Simulation summary

According to r2SCAN+D4, orthorhombic O18Pb2Se5V3 (Pnma) has an a-axis length of 16.840 Å, a b of 10.721 Å and a c lattice constant of 9.015 Å. Measurements on it find a = 17.013, b = 10.71, c = 9.059 Å (293 K, diffraction, on the paper's own axes).